Zr₄Ge₂CN in P-3m1, #164 by r2SCAN -> density of states within about 0.2 eV of the Fermi level 0.369 states/eV per atom
SiBr₂Cl in C2/m, #12, P = 0.5 GPa by r²SCAN+D3(BJ) -> volume 30.5 Å³/atom
Ga₆N₃PAs₂ in P31m, #157 by vdW-DF-C09 -> calculated band gap 0.00 eV
ordered Mg₀.₅Cd₀.₅Se₀.₅S₀.₅ in Pc, #7 by r²SCAN+D4 (remark: doubtful: it includes the strain energy of another functional's geometry) -> energy of mixing from MgCdSe2 and MgCdS2 in the Pc structure 21.23 meV/atom
PdCu4Sb in F-43m by OFR2 -> calculated band gap 0.00 eV
BaCuZnAl in R3m, #160 by PBEsol -> elastic constant C13 17.23 GPa, elastic constant C33 79.34 GPa, elastic constant C44 9.89 GPa, Drude plasma energy (mean over directions) 4.494 eV, Drude plasma energy (in the basal plane) 4.997 eV, Drude plasma energy (along c) 3.265 eV
Ga₂AlBP₄ in P3m1, #156, +1.5% (10-10) biaxial strain by PBEsol -> energy relative to the unstrained cell 5.344 meV/atom, mean in-plane stress, positive in tension 3.109 GPa
KTaO₃ in R-3, #148 by r2SCAN -> formation energy -2.88 eV/atom; vs experiment: KTaO3 (perovskite, Pm-3m): formation enthalpy -1408 kJ/mol (powder, calorimetry)
MgTi₂Ir in Fm-3m, #225 by r2SCAN -> formation energy -0.40 eV/atom
TiZnSb in P4/nmm by r2SCAN -> density of states within about 0.2 eV of the Fermi level 0.856 states/eV per atom, Drude plasma energy (mean over directions) 4.081 eV, Drude plasma energy (in the basal plane) 4.372 eV, Drude plasma energy (along c) 3.424 eV, resistivity times mean free path, ρλ (mean over directions) 11.53 10⁻¹⁶ Ω m², resistivity times mean free path, ρλ (in the basal plane) 10.43 10⁻¹⁶ Ω m²
InN in F-43m, #216, P = 7.5 GPa by PBEsol -> volume 14.7 Å³/atom; vs experiment: InN (P63mc) at ambient pressure: volume 15.39 Å³/atom (diffraction)
InGa2AlAs4 in Cm, on the lattice of InGa2AlP4 by PBEsol -> lowest optical phonon at the zone centre (negative if imaginary) 30.45 cm⁻¹
Ta₄CN in C2/m, #12 by PBEsol -> volume 13.4 Å³/atom
MgPd₅ in Cmmm, #65 by rMS-RPBEl -> formation energy -0.34 eV/atom
Ba₂CaAl in P4/mmm, #123, in the Sr₂CaAl lattice by r²SCAN+SOC -> density of states within about 0.2 eV of the Fermi level 0.784 states/eV per atom
YSc₂InN₄ in P4/mmm, #123, -1% (001) biaxial strain by SOGGA (remark: doubtful) -> lowest optical phonon at the zone centre (negative if imaginary) -149.8 cm⁻¹
Hf₂TiRuN₄ in P2/m, #10 by PBEsol -> density of states within about 0.2 eV of the Fermi level 0.689 states/eV per atom, shear modulus (Hill average) 120.0 GPa, Young's modulus (Hill average) 315.3 GPa, Poisson's ratio (Hill average) 0.313, longitudinal speed of sound in a polycrystal 6.292 km/s, transverse speed of sound in a polycrystal 3.281 km/s
ordered Na₀.₂K₀.₄Rb₀.₄F in C2/m, #12 by PBEsol -> bulk modulus 30 GPa
Zr₂Hf₃Ir in R-3m, #166 by optB88-vdW -> volume 21.2 Å³/atom
Ca₂NiPtGa in Cm, #8 by PBEsol+DMFT -> calculated band gap 0.00 eV
CaMg₃SnN₄ in Cm, #8 by PBEsol -> lowest optical phonon at the zone centre (negative if imaginary) 59.36 cm⁻¹
In₅Sn in Cmmm, #65 by HSE06 (remark: doubtful) -> density of states within about 0.2 eV of the Fermi level 0.361 states/eV per atom
ordered CuGa₀.₂₅Al₀.₇₅ in P4/mmm, #123 by MS1 -> volume 13.1 Å³/atom
Co₃Pt₆CuNi₂ in C2/m, #12 by EAM (force field) -> volume 12.8 Å³/atom